[LDA] β-Si3N4 [P6_3/m, hexagonal], (0001) slab, 7.3 Å film: electron affinity χ = 4.33 eV [observed: Si3N4 (amorphous): electron affinity = 2.1 eV]
[vdW-DF-C09] IrPdGe [Pm, monoclinic]: mean atomic volume = 15.0 Å^3/atom
[WC] perovskite TaKO3: calculated electronic band gap = 2.00 eV [observed: band gap = 3.5 eV (n-type)]
[PBEsol] ZnCdSeTe [R3m, rhombohedral]: length of lattice vector a = 4.289 Å, c = 20.98 Å
[PBE] 2H-CuAlO2 [P63/mmc], Si substituting for Al, 1 in 8: length of lattice vector a = 2.861 Å, c = 11.59 Å, average nearest-neighbor distance at the 6-coordinate dopant site = 1.836 Å, ΔV_atom/V_atom = 0.085 %
[PBEsol] AgO4I [I-42m, tetragonal], (100) slab, 5.2 Å film: surface formation energy = 0.10 J m-2
[PBEsol] Al2In3As4Sb [Cm, monoclinic]: longitudinal wave velocity of the polycrystalline aggregate = 4.429 km s⁻¹, isotropic aggregate VS = 2.418 km s⁻¹, elastic Debye temperature θD = 267.4 K
[r2SCAN+rVV10] NbO [Pm-3m, cubic], neutral vacant O site (Va_{O}), 24-atom cell: density of states within about 0.4 eV of the Fermi energy = 0.377 states/eV per atom
[HSEsol] CrNaSe2 [R-3m, rhombohedral]: calculated electronic band gap = 1.28 eV
[PBEsol] Zn3Li [P6_3/mmc, hexagonal], Cu dopant on a Li site (Cu_{Li}), 1 in 6 (remark: doubtful): density of states within about 0.4 eV of the Fermi energy = 0.216 states/eV per atom
[PBE] NbTaHf2Se8, nanosheet: formation energy = -1.04 eV atom⁻¹
[r2SCAN] 2H-SnS2 [P-3m1], sheet, 5 layers: electron affinity χ = 5.23 eV [observed: SnS2 (P-3m1): electron affinity = 4.16 eV (single crystal, 300 K, slight surface contamination, possible band bending, XPS and IPES)]
[LDA] Sb4Se3Te3 [Pmn21], sheet, 1 layer: ionization energy = 4.70 eV
[PBE+D3] zinc-blende GaP [F-43m]: calculated electronic band gap = 1.61 eV [observed: band gap = 2.26 eV (approximate)]
[HSE06@PBE] wurtzite BN, (11-20) slab, 3.8 Å film: calculated Eg^dir = 4.164 eV [observed: BN (hexagonal (layered), P63/mmc): smallest direct gap = 6.42 eV (film, 300 K, photocurrent excitation spectroscopy)]
[LDA] Sn2PbAu2Mg [R3m, rhombohedral], In dopant on a Pb site (In_{Pb}), 1 in 4 (remark: doubtful: it includes the strain energy of another functional's geometry): substitution energy E_sub = -0.38 eV
[PBE0@PBE] AlGa2P2As [P3m1, trigonal], (11-20) slab, 7.8 Å film: calculated Eg^dir = 2.856 eV
[LDA] Sn3S2Se [P-3m1], neutral Se interstitial, 24-atom cell, from the pure elements (remark: doubtful): defect formation energy = 3.14 eV
[r2SCAN] NaLiMn2S4 [Pmm2] (remark: not the ground state; doubtful: it includes the strain energy of another functional's geometry): formation energy = -1.13 eV atom⁻¹
[rev-vdW-DF2] AuBr [P42/ncm]: calculated max. energy gap near EF = 1.376 eV, calculated energy separation between the highest filled and lowest empty states = 1.376 eV
[EAM (force field)] Fe7Co5NiPt [Amm2]: mean atomic volume = 11.4 Å^3/atom
[PBE] In2AlGa5O12 [P1]: mean atomic volume = 11.7 Å^3/atom
[LDA] Cu3Pd2 [P4/mmm, tetragonal], Au dopant on a Cu site (Au_{Cu}) (site 2 of 4), 16.7% Au: length of lattice vector a = 2.927 Å, c = 15.01 Å, average nearest-neighbor distance at the 8-coordinate dopant site = 2.759 Å, ΔV_atom/V_atom = 4.575 %
[PBE] Li, (11-20) slab, about 8 Å thick, with Ag for the outermost Li: density of states within about 0.2 eV of the Fermi energy = 0.318 states/eV per atom
[rVV10] NiPd2IrGe2 [P2_1/m, monoclinic], (010) slab, 5.7 Å film: vacuum work function = 5.03 eV
[r2SCAN] B3PN2 [Cmc2_1, orthorhombic], Si dopant on a B site (Si_{B}) (4-fold site), 16.7% Si: length of lattice vector a = 9.179 Å, b-axis length = 4.783 Å, c = 4.548 Å, average nearest-neighbor distance at the 2-coordinate dopant site = 1.904 Å, ΔV_atom/V_atom = 8.124 %
[rSCAN] Ta4VC5 [R-3m], P substituting for C (site 1 of 3), 20% P: density of states within about 0.4 eV of the Fermi energy = 0.520 states/eV per atom
[PBEsol] PbNi4CaSi2 [P-6m2, hexagonal], Fe dopant on a Ni site (Fe_{Ni}) (7-fold site), 1 in 16: substitution energy E_sub = 0.92 eV
[PBEsol] Al4PAs3 [Pmm2, orthorhombic] (remark: doubtful): hole effective mass mh* harmonically averaged over directions = 0.257 m₀
[r2SCAN] B11 AgZr [P4/nmm, tetragonal], (001) slab, 6.5 Å film: surface formation energy = 2.61 J m-2
[PBE] Sn3ZrS8 [R-3m, rhombohedral], Se dopant on a S site (Se_{S}) (next to 3 Sn), 1 in 16 (remark: doubtful: it includes the strain energy of another functional's geometry): substitution energy E_sub = 0.04 eV
[HSE06@PBE] SrBaF2I2 [P2_1/m, monoclinic], (010) slab, 6.8 Å film: ionization energy = 6.27 eV